Computed values

* platinum(IV) sulfide (R-3m): r²SCAN+rVV10 (remark: without LO-TO splitting) ω_max(Γ) 346 cm^-1; vs measured: PtS2 (P-3m1): highest zone-centre phonon = 343 cm⁻¹ (film, Raman)
* AlBaN₇O₂Si₅ (P1): r2SCAN (remark: without LO-TO splitting) ω_max(Γ) 1135 cm^-1
* NH₄CN₇ (P2₁): r²SCAN+rVV10 (remark: without LO-TO splitting) ω_max(Γ) 3515 cm^-1
* MoS₈W₃ (P-6m2): r²SCAN+rVV10 (remark: without LO-TO splitting) ω_max(Γ) 473 cm^-1
* ytterbium stannate (Fd-3m): r2SCAN (remark: without LO-TO splitting) ω_max(Γ) 757 cm^-1
* erbium oxyselenide (P-3m1): r2SCAN (remark: without LO-TO splitting) ω_max(Γ) 483 cm^-1
* CaCu₂F₈Sr (I-4): r2SCAN (remark: without LO-TO splitting) ω_max(Γ) 506 cm^-1
* Mn₂O₈Sn₃ (C2/m): r²SCAN+U (remark: without LO-TO splitting) ω_max(Γ) 656 cm^-1
* Rb2S2O3·H2O (C2/m): r2SCAN (remark: has imaginary modes; without LO-TO splitting) ω_max(Γ) 3775 cm^-1
* Heusler GeMnNi₂ (Fm-3m): r2SCAN (remark: has imaginary modes; without LO-TO splitting) ω_max(Γ) 252 cm^-1
* O₆Pd₃Zn (Cmmm): r2SCAN (remark: without LO-TO splitting) ω_max(Γ) 732 cm^-1
* cesium magnesium phosphate (P2₁/c): r2SCAN (remark: without LO-TO splitting) ω_max(Γ) 1146 cm^-1
* Ca₄MgN₆Si₂ (Fddd): r2SCAN (remark: without LO-TO splitting) ω_max(Γ) 939 cm^-1
* Sn2O(C4O4)·H2O (C2/m): r²SCAN+rVV10 (remark: without LO-TO splitting) ω_max(Γ) 3148 cm^-1
* BaCu₂S₃SeSi (P1): r2SCAN (remark: without LO-TO splitting) ω_max(Γ) 510 cm^-1
* corundum-type Mg4Ta2O9 (P-3c1): r2SCAN (remark: without LO-TO splitting) ω_max(Γ) 818 cm^-1; vs measured: highest zone-centre phonon = 823 cm⁻¹ (powder, 84 K, Raman scattering)
* SCBO (I4/mcm): r2SCAN (remark: has imaginary modes; without LO-TO splitting) ω_max(Γ) 1388 cm^-1
* RbCu2VS4 (Ama2): r2SCAN (remark: without LO-TO splitting) ω_max(Γ) 484 cm^-1
* Ag₃F₈ (P2₁/c): r2SCAN (remark: without LO-TO splitting) ω_max(Γ) 601 cm^-1
* FSb₃Sr₅ (I4/mcm): r²SCAN+rVV10 (remark: without LO-TO splitting) ω_max(Γ) 278 cm^-1
* Li₂O₁₁Ta₄ (R-3c): r2SCAN (remark: without LO-TO splitting) ω_max(Γ) 896 cm^-1
* Cu7Ag (I4/mmm): r2SCAN (remark: without LO-TO splitting) ω_max(Γ) 241 cm^-1
* CrF₆Sr (C2/m): r²SCAN+U (remark: has imaginary modes; without LO-TO splitting) ω_max(Γ) 633 cm^-1
* BaO₆Ru₂ (P-31m): PBEsol+U (remark: without LO-TO splitting) ω_max(Γ) 647 cm^-1